formula  space group  system  experiment  functional  remark  result
Ca₃Cu₂Ni₂As₄  P3̄m1  neutral Cu_As center (4-fold site), 33-atom cell, from the pure elements  -  PBEsol  -  defect formation energy 2.62 eV
WMo4Al  P-1  -  -  TM  -  density of states within about 0.4 eV of the Fermi level 0.576 states/eV per atom
Nb₃WV₂C₆  Pm  neutral v_C center (site 5 of 6), 24-atom cell, from the pure elements  -  HSE06  doubtful: it includes the strain energy of another functional's geometry  defect formation energy -0.60 eV
Pd2Ag5  C2/m  neutral Pd-on-Ag antisite (site 1 of 3), 28-atom cell, Ag-rich  -  optB88-vdW  doubtful: it includes the strain energy of another functional's geometry  defect formation energy -0.02 eV
Y3FeAg  P21/m  (010) surface, 7.6 Å film  -  HSE06  doubtful: it includes the strain energy of another functional's geometry  surface energy 0.94 J/m²
Ta₃Ni₂  I4/mmm  -  -  PBEsol  -  density of states within about 0.2 eV of the Fermi level 0.751 states/eV per atom; shear modulus (Hill average) 61.20 GPa; Young's modulus (Hill average) 168.1 GPa; elastic constant C11 262.6 GPa; elastic constant C12 229.4 GPa; elastic constant C13 180.0 GPa
MoAl  Fd3̄m  (001)-oriented surface, 7.7 Å film  -  PET-MAD-S 1.6 (machine-learned potential)  -  surface energy 2.55 J/m²
SrNi₄Sn₂  I4/mcm  (101)-oriented surface, 13.7 Å film  -  SG4  -  density of states within about 0.2 eV of the Fermi level 0.733 states/eV per atom
TiSi₃C₄  Amm2  vanadium substituting for Ti, 1 in 6  -  HSE06  doubtful  calculated widest gap near the Fermi level 1.364 eV
La₂Cu₂Al₅Ga  Amm2  -  -  r²SCAN  -  energy of formation -0.56 eV per atom
NbCoB₂  Pnma  -  volume 9.72 Å³/atom (diffraction)  r²SCAN  -  volume 9.5 Å³ per atom
Ga2AlPAs2  Imm2  (010) surface, 5.9 Å film  -  HSE06  -  ionization potential 5.87 eV